DFT results

r²SCAN+SOC gives N3 V2 Zr1 (P4/nmm, no. 129) (lattice parameters set to ZrTi₂N₃ values) a mean density of states in a window of roughly ±0.4 eV centred on E_F of 0.737 states/eV per atom.

r2SCAN meta-GGA gives Mg1 S4 V2 (C2/m, no. 12) (lattice parameters set to MgV₂Se₄ values) a highest spin moment of any atom of 1.858 μ_B.

HSE06 hybrid DFT gives Cu1 Rh2 Zn1 (I4̄m2, no. 119) an E_f of -0.2 eV atom⁻¹.

HSE06 hybrid DFT predicts that Ga1 Ir1 Rh1 Sc1 (F4̄3m, no. 216) has a K_0 of 198 GPa.

DFT (PBEsol) predicts that W3Ru (Immm) has a mean density of states in a window of roughly ±0.2 eV centred on E_F of 0.823 states/eV per atom, an average v_F of 4.194 10⁵ m/s, a Drude plasma energy ħω_p averaged over directions of 5.975 eV and an orientation-averaged ρλ product of 7.464 10⁻¹⁶ Ω m².

PET-OMat-S (machine-learned potential) predicts that ordered Zr₀.₅Ti₀.₅GeO₄ (Immm, no. 71) (at 2.5 GPa) (remark: without LO-TO splitting) has a maximum zone-center phonon frequency (no LO-TO splitting) of 794 cm^-1.

DFT (PBEsol) predicts that La1 Rh2 Ti2 (Fmmm, no. 69) (remark: doubtful: it relaxed to a cell whose proportions differ from the given one's by over 8%) has a volume of 19 A^3/atom.

DFT (PBEsol) predicts that Ga1 Ni2 Y1 (P6₃/mmc, no. 194) has a K_0 of 103 GPa.

WC predicts that K3TlIn2I6 (Cm) has an E_f of -1.3 eV atom⁻¹.

r2SCAN meta-GGA gives Sc3PTe2 (I4/mmm) (on the lattice of In3PTe2) (remark: doubtful: it relaxed to a cell whose proportions differ from the given one's by over 8%) a mean density of states in a window of roughly ±0.2 eV centred on E_F of 0.533 states/eV per atom.

PET-OMAD-S (machine-learned potential) predicts that ordered WSi₀.₇₅Ge₁.₂₅ (Imm2, no. 44) (at 5 GPa) has a lowest Γ-point phonon frequency excluding acoustic modes (imaginary reported as negative) of 137.9 cm^-1.

DFT (PBEsol) gives Al1 Co2 Si2 (P3̄m1, no. 164) (under biaxial strain of +1.5% in the (101̄0) plane, other dimensions fixed) (remark: without LO-TO splitting) a maximum zone-center phonon frequency (no LO-TO splitting) of 405 cm^-1.

DFT (PBEsol) gives Hf1 Mg1 O6 Sc2 (R3̄, no. 148) (remark: without LO-TO splitting) a maximum zone-center phonon frequency (no LO-TO splitting) of 659 cm^-1.

EAM (force field) gives Au1 Cu2 Ni1 (R3m, no. 160) (remark: without LO-TO splitting) a maximum zone-center phonon frequency (no LO-TO splitting) of 249 cm^-1.

HSE03 predicts that Pd2 Zn3 (P3̄m1, no. 164) has a lowest Γ-point phonon frequency excluding acoustic modes (imaginary reported as negative) of 96.17 cm^-1.

DFT (PBEsol) gives SiN2 (Pa-3) (-1% uniaxial strain along [111]) an E_strain of 1.911 meV atom⁻¹ and a σ_uniaxial (tensile > 0) of -8.417 GPa.

HISS gives Al1 Ni2 (Cmc2₁, no. 36) (at 10 GPa) (remark: without LO-TO splitting) a maximum zone-center phonon frequency (no LO-TO splitting) of 393 cm^-1.

DFT (PBEsol) predicts that Bi4 La4 Pd3 Pt1 (P4̄3m, no. 215) has an E_f of -1.0 eV atom⁻¹.

r2SCAN meta-GGA gives ordered Mg₀.₂₅Hg₀.₇₅Te (I4̄2m, no. 121) a K_0 of 39 GPa.

PBE0 predicts that Rb1 Se1 Tl1 (R3m, no. 160) (lattice parameters set to RbTlS values) has a calculated band gap E_g of 2.5 eV.

PBEsol+DMFT predicts that Ca1 Mn1 O8 Se2 (C2/m, no. 12) (lattice parameters set to CaMnS₂O₈ values) has a largest lasting magnetic moment of any d shell in the paramagnetic regime of 4.833 μ_B and a largest instantaneous d-shell moment m_inst of 4.850 μ_B.

OFR2 predicts that C3 N1 Ti3 V1 (Amm2, no. 38) (remark: doubtful: it includes the strain energy of another functional's geometry) has an E_f of -1.2 eV atom⁻¹.

DFT (PBEsol) gives D019 Fe3Sn (P63/mmc) (-0.5% uniaxial strain along [1-100]) a lowest Γ-point phonon frequency excluding acoustic modes (imaginary reported as negative) of 109.2 cm^-1.

GFN1-xTB (tight binding) gives ordered In₀.₂Al₀.₈P (R3m, no. 160) (at 4.5 GPa) (remark: without LO-TO splitting) a maximum zone-center phonon frequency (no LO-TO splitting) of 445 cm^-1.

r2SCAN meta-GGA gives CsRbTeF6 (P3) (-0.5% biaxial strain in the (0001) plane) a perpendicular strain ε_⊥ along the (0001) normal of 0.555 %.

DFT (PBEsol) gives Ag2 Ga1 Sn1 Sr1 (C2, no. 5) (remark: doubtful: it relaxed to a cell whose proportions differ from the given one's by over 8%) a mean density of states in a window of roughly ±0.4 eV centred on E_F of 0.427 states/eV per atom.

HSE06+D3 predicts that SnF3 (C2/m) (remark: without LO-TO splitting) has a maximum zone-center phonon frequency (no LO-TO splitting) of 533 cm^-1.

DFT-LDA predicts that Ag1 Al2 B6 (P6/mmm, no. 191) has a calculated band gap E_g of 0.0 eV.

PET-MAD-S 1.6 (machine-learned potential) predicts that Zn7Se2Te5 (R3m) has a volume of 27 A^3/atom.

DFT (PBEsol) gives Al1 Cu3 (I4/mmm, no. 139) a mean density of states in a window of roughly ±0.2 eV centred on E_F of 0.310 states/eV per atom, an average v_F of 9.384 10⁵ m/s, a Drude plasma energy ħω_p averaged over directions of 8.516 eV, an ω_p (basal plane) of 8.680 eV, a bare c-axis plasma frequency ω_p,c of 8.179 eV and an orientation-averaged ρλ product of 7.176 10⁻¹⁶ Ω m².

evGW0@r²SCAN gives Bi4 O7 (P1̄, no. 2) (+2% biaxial strain parallel to (001)) a calculated minimum vertical band gap of 2.722 eV. Experiment gives unstrained Bi4 O7 (P-1) a band gap of 1.82 eV (powder, UV-vis diffuse reflectance).

HSE12s gives Hf1 Pt1 Rh1 (P6₃/mmc, no. 194) a mean density of states in a window of roughly ±0.2 eV centred on E_F of 0.440 states/eV per atom.